Benchmark for Tl2HfSe3 (P21/m)

### Volume
| source | value | notes |
|---|---|---|
| PBEsol | 27.13 Å³/atom | calculated |
| PBE | 29.62 Å³/atom | calculated |
| HSE06 | 29.4 Å³/atom | calculated |
| rVV10 | 28.89 Å³/atom | calculated |
| PET-MAD-S 1.6 (machine-learned potential) | 28.64 Å³/atom | calculated |
| r²SCAN+rVV10 | 27.76 Å³/atom | calculated |
| r²SCAN | 28.72 Å³/atom | calculated |
| lab | 27.78 Å³/atom | 296 K, diffraction |